Simulation summary

Within BLYP, Co2FeGa (P4/mmm) (on the lattice of Co2FeAl) is found to have an electronic DOS in a window of about ±0.2 eV centered on the Fermi energy of 0.454 states/eV per atom, an avg. Fermi velocity v$_F$ of 3.673 10⁵ m/s, a spin polarization around the Fermi energy of 10.13 % and a highest spin magnetic moment among all atomic sites of 2.749 μB.
Within r²SCAN+D3(BJ)-ATM, V$_5$Ge (Cmmm, no. 65) (under 5 GPa) is found to have an electronic DOS in a window of about ±0.2 eV centered on the Fermi energy of 0.794 states/eV per atom.
bct In (-0.8% [110] uniaxial strain) was studied in optB86b-vdW, where its electronic DOS in a window of about ±0.2 eV centered on the Fermi energy equals 0.436 states/eV per atom, its avg. Fermi velocity v$_F$ equals 15.28 10⁵ m/s, its directionally averaged bare plasma frequency equals 10.26 eV and its direction-averaged resistivity scaling figure of merit (ρ$_{0λ}$) equals 7.448 10⁻¹⁶ Ω m². Experimentally, unstrained In (I4/mmm) has a plasma energy of 10.9 eV (unrestricted Drude plus two-Lorentz fit).
SrMg2CuGa (I4mm) was studied in DFT-HSE06, where its electronic DOS in a window of about ±0.2 eV centered on the Fermi energy equals 0.567 states/eV per atom.
Within DFT-r2SCAN, Ge$_3$Si$_2$C (P3m1, no. 156) ((11-20) plane strained biaxially by +0.8%) is found to have an electronic DOS in a window of about ±0.2 eV centered on the Fermi energy of 0.062 states/eV per atom, a strain energy E$_s$ of 1.574 meV per atom and an avg. in-plane stress (+ = tension) of 1.706 GPa.
LaTi2InC (P4/mmm) (on the lattice of LaTi2AlC) was studied in r²SCAN+SOC (remark: doubtful: the cells may be in different spin or electronic states, so their differences needn't come from the stated change), where its electronic DOS in a window of about ±0.2 eV centered on the Fermi energy equals 0.659 states/eV per atom.
LaPtSn (P-6m2, no. 187) (-3.6% (11-20) biaxial strain, out-of-plane dimension fixed) was studied in rMS-RPBEl, where its electronic DOS in a window of about ±0.2 eV centered on the Fermi energy equals 0.502 states/eV per atom, its avg. Fermi velocity v$_F$ equals 4.464 10⁵ m/s, its strain energy E$_s$ equals 39.62 meV per atom and its avg. in-plane stress (+ = tension) equals -7.749 GPa.
Zr$_2$AuCu (Cmmm, no. 65) was studied in HSE03, where its electronic DOS in a window of about ±0.2 eV centered on the Fermi energy equals 0.864 states/eV per atom and its avg. Fermi velocity v$_F$ equals 5.328 10⁵ m/s.
VP$_2$ (P6/mmm, no. 191) was studied in r²SCAN+SOC, where its electronic DOS in a window of about ±0.2 eV centered on the Fermi energy equals 0.816 states/eV per atom.
MnP-type PtGe ((001) plane strained biaxially by +3%) was studied in DFT (LDA), where its electronic DOS in a window of about ±0.2 eV centered on the Fermi energy equals 0.239 states/eV per atom, its strain energy E$_s$ equals 20.03 meV per atom and its avg. in-plane stress (+ = tension) equals 6.618 GPa.
Within DFT-r2SCAN, HfRu$_2$As$_2$ (I4/mmm, no. 139) is found to have an electronic DOS in a window of about ±0.2 eV centered on the Fermi energy of 0.376 states/eV per atom.
Within DFT-r2SCAN, B2 MnPd (Pm-3m, no. 221) ((001) plane strained biaxially by -1.2%) (remark: not the ground state) is found to have an electronic DOS in a window of about ±0.2 eV centered on the Fermi energy of 0.452 states/eV per atom, a spin polarization around the Fermi energy of -38.01 %, a highest spin magnetic moment among all atomic sites of 4.256 μB and an avg. in-plane stress (+ = tension) of 1.589 GPa. In experiments on unstrained MnPd (P4/mmm), the ordered moment is 4.4 μB (for Mn, neutron diffraction).
B2 AuMg (Pm-3m, no. 221) ((001) plane strained biaxially by +0.75%) was studied in DFT-HSE06, where its electronic DOS in a window of about ±0.2 eV centered on the Fermi energy equals 0.248 states/eV per atom and its avg. Fermi velocity v$_F$ equals 15.39 10⁵ m/s.
Within HSEsol, Ca4PdZn (P4/mmm) is found to have an electronic DOS in a window of about ±0.2 eV centered on the Fermi energy of 0.600 states/eV per atom.
PtRuAl$_2$ (Fm-3m, no. 225) was studied in rVV10, where its electronic DOS in a window of about ±0.2 eV centered on the Fermi energy equals 0.344 states/eV per atom and its avg. Fermi velocity v$_F$ equals 4.260 10⁵ m/s.
VB$_2$ (R-3m, no. 166) (+1.6% [0001] uniaxial strain) was studied in WC, where its electronic DOS in a window of about ±0.2 eV centered on the Fermi energy equals 0.206 states/eV per atom.
Within DFT-HSE06, Sc$_3$Cu$_2$Al (P4/mmm, no. 123) is found to have an electronic DOS in a window of about ±0.2 eV centered on the Fermi energy of 0.491 states/eV per atom.
SbB3N4 (P-4m2) was studied in r²SCAN+D3(BJ), where its electronic DOS in a window of about ±0.2 eV centered on the Fermi energy equals 0.161 states/eV per atom.
TaRhAu2 (P4/mmm) was studied in LDA (VWN), where its electronic DOS in a window of about ±0.2 eV centered on the Fermi energy equals 1.220 states/eV per atom and its avg. Fermi velocity v$_F$ equals 2.550 10⁵ m/s.
WRu3 (P63/mmc) (on the lattice of TaRu3) was studied in DFT-r2SCAN, where its electronic DOS in a window of about ±0.2 eV centered on the Fermi energy equals 1.051 states/eV per atom.
Within DFT-PBEsol, Mn$_2$PtGe (P4/mmm, no. 123) (-1.2% [100] uniaxial strain) is found to have an electronic DOS in a window of about ±0.2 eV centered on the Fermi energy of 0.730 states/eV per atom, an avg. Fermi velocity v$_F$ of 2.721 10⁵ m/s, a spin polarization around the Fermi energy of -6.47 %, a highest spin magnetic moment among all atomic sites of 2.532 μB, a strain energy E$_s$ of 0.794 meV per atom and a σ (uniaxial, tension positive) of -1.705 GPa.
Within DFT (LDA), TiMo$_2$S$_5$Se (P3m1, no. 156) is found to have an electronic DOS in a window of about ±0.2 eV centered on the Fermi energy of 0.209 states/eV per atom.
HfPdIn2 (P4/mmm) was studied in DFT-HSE06, where its electronic DOS in a window of about ±0.2 eV centered on the Fermi energy equals 0.307 states/eV per atom and its avg. Fermi velocity v$_F$ equals 7.464 10⁵ m/s.
Within r²SCAN+rVV10, V$_2$Co (Fmmm, no. 69) is found to have an electronic DOS in a window of about ±0.2 eV centered on the Fermi energy of 1.261 states/eV per atom and an avg. Fermi velocity v$_F$ of 2.875 10⁵ m/s.